Calculated properties

When TiVO4 (P-421m, #113) is calculated with SevenNet-l3i5 (machine-learned potential), the volume is 10 Å^3/atom. We ran PBE on Mn3Sn(0001) surface (P63/mmc, #194) (8.6 Å thick) and found that its net magnetization is 1.8 Bohr magnetons per atom. When the (001) surface of SnGeO4 (P21/c) (7.4 Å film) is calculated with HSE06, the CBM depth below vacuum is 6.3 eV. When a slab model of the (001) surface of SrTe (approximately 13 Å thick, with Sn on the outermost Sr sites) is calculated with r2SCAN, the ionization potential (IP) is 5.0 eV. When In2Ga2P3As (Cmm2) is calculated with r2SCAN, the length of lattice vector a is 8.065 Å, the lattice parameter b is 8.091 Å and the length of lattice vector c is 5.769 Å. When Hf3Zr3C2N4 (Pm, #6) is calculated with r2SCAN, the ΔEf is -1.8 eV/atom. When a neutral B interstitial in TiCoGe (P31m) (27-atom cell) is calculated with PBE, the near-Fermi-level density of states (DOS, window half-width ≈ 0.4 eV) is 0.803 states/eV per atom, the spin polarization near EF is 2.66 %, the total spin moment ms of the cell is 4.21 μ_B and the largest local magnetic moment (spin contribution) is 0.546 μ_B. When the (10-11) surface of BaCd2Sb2 (P-3m1) (7.3 Å film) is calculated with PBEsol, the E_surf is 0.3 J/m^2. We ran PBEsol on the (010) surface of WSiGe (Pmmn) (8.0 Å film) and found that its electron work function is 4.5 eV. We ran RPBE on Sr2HfTiO6 (I4/m, #87) (remark: doubtful) and found that its direction-averaged hole mass mh (harmonic mean) is 2.092 m0. When a neutral selenium-on-sulfur antisite defect (next to 2 Hf and 1 Sn) in a sheet of Hf3SnSe2S6 (36-atom supercell) is calculated with RPBE, the ionization potential (IP) is 6.2 eV. In the lab, bulk FeP2 (Pnnm) shows a band gap of 0.37 eV. When marcasite-type FeP2(010) surface (Pnnm, #58) (16.8 Å thick) is calculated with PBEsol (remark: doubtful: the gap is so narrow that the bands may be crossed or inverted), the theoretical band gap is 0.0 eV. We ran PBE+D3 on a sheet of GaS (R-3m) (1 layer) (remark: doubtful: it includes the strain energy of another functional's geometry) and found that its ΔEf is -0.7 eV/atom. Experimentally, AgGaTe2 (I-42d) has a volume of 29.51 Å³/atom (diffraction). When chalcopyrite AgGaTe2 is calculated with WC, the volume is 30 Å^3/atom. When CsBiF6(11-20) surface (R-3, #148) (4.1 Å thick) is calculated with PBE, the CBM depth below vacuum is 6.2 eV. When BiInSe3 (alloy, R-3m) is measured, the band gap is 0.85 eV (film, optical). We ran PBE+D3(BJ) on an ultrathin sheet of BiInSe3 (R3m, #160) (1-layer slab) and found that its theoretical band gap is 1.1 eV. When ThRu2B2 (Fddd) is calculated with LDA, the near-Fermi-level density of states (DOS, window half-width ≈ 0.4 eV) is 0.367 states/eV per atom. We ran r2SCAN on Al3PAsSb(010) surface (Cm, #8) (6.1 Å thick) and found that its CBM depth below vacuum is 5.1 eV. We ran PBEsol on the (10-11) surface of GeSb2Se2Te2 (R-3m) (11.0 Å film) and found that its ionization potential (IP) is 4.5 eV. We ran PET-OMat-S (machine-learned potential) on Cd5SSe4(100) surface (Imm2, #44) (6.5 Å thick) and found that its E_surf is 0.3 J/m^2. When ZrTaC2(110) surface (P4/mmm, #123) (6.9 Å thick) is calculated with PBEsol, the electron work function is 3.5 eV. When AgAl(11-20) surface (P-6m2, #187) (4.4 Å thick) is calculated with EAM (force field), the E_surf is 1.2 J/m^2. We ran PBE+D3(BJ) on BiSbBr6 (R3, #146) and found that its static εr is 14. We ran LDA on a neutral S vacancy (site 3 of 3) in W2S3Te (P3m1) (24-atom cell, from the pure elements) (remark: doubtful: it includes the strain energy of another functional's geometry) and found that its defect formation enthalpy ΔHf is 3.9 eV. We ran PBEsol on a tin-for-magnesium substitution in Mg4Ag3Au (Im-3m, #229) (1/16 substitution) and found that its substitution energy E_sub is 0.4 eV. We ran PBEsol on Ge2S3Se (P1, #1) and found that its static εr is 10. We ran PBEsol on a neutral hafnium monovacancy in HfNbC2 (P4/mmm, #123) (32-atom supercell) and found that its near-Fermi-level density of states (DOS, window half-width ≈ 0.4 eV) is 0.284 states/eV per atom. When Fe2PtNi (Pmmm, #47) is calculated with LDA (remark: doubtful: it includes the strain energy of another functional's geometry), the ΔEf is -0.1 eV/atom. When a fluorine-for-oxygen substitution in cuprite (Cu2O) (1/8 substitution) is calculated with PBEsol, the length of lattice vector a is 4.266 Å, the ⟨dNN⟩ (dopant site, 4-fold coordination) is 1.989 Å and the volume change per atom is 3.044 %. We ran PET-OMat-S (machine-learned potential) on Al4PAs2Sb (Cmmm, #65) and found that its volume is 19 Å^3/atom. As measured, HfO2 (P21/c) has a band gap of 5.9 eV. We ran LDA on rutile HfO2 (P42/mnm) and found that its theoretical band gap is 3.9 eV. We ran r2SCAN on a slab model of the (11-20) surface of LiInS2 (with a thickness of about 8 Å, orientation given in the ordered crystal's own axes) and found that its CBM depth below vacuum is 3.7 eV.